First-principles data

When AgTaO₃ (R3̄c, No. 167) is calculated with hybrid DFT (HSE06), the calculated energy gap is 3.48 eV.

Experiment gives Ti3N4 (phase not stated) an optical gap of 0.93 eV. We ran DFT (r2SCAN) on Ti₃N₄ (C2/m, No. 12) and found that its calculated energy gap is 0.55 eV.

We ran hybrid DFT (HSE06) on Nd₆Mg₃GeSe₁₄ (P3, No. 143) (remark: 4f levels left out) and found that its calculated energy gap is 2.37 eV.

We ran r2SCAN0 on CsAg7Bi8F32 (I4/mmm) and found that its calculated energy gap is 4.91 eV.

When W₂Sb₂O₁₁ (R32, No. 155) is calculated with DD-r2SCANH with spin-orbit coupling, the calculated energy gap is 6.20 eV.

When Zn₂SnSiN₄ (Pc, No. 7) is calculated with hybrid DFT (HSE06), the calculated energy gap is 2.92 eV.

As measured, SrTiO3 (I4/mcm) has a band gap of 3.22 eV (perovskite, single crystal, 8 K, photoluminescence). When tetragonal SrTiO₃ is calculated with hybrid DFT (HSE06), the calculated energy gap is 3.40 eV.

We ran r2SCAN+rVV10 on Ce₂Y₂O₇ (Fd3̄m, No. 227) and found that its calculated energy gap is 1.92 eV.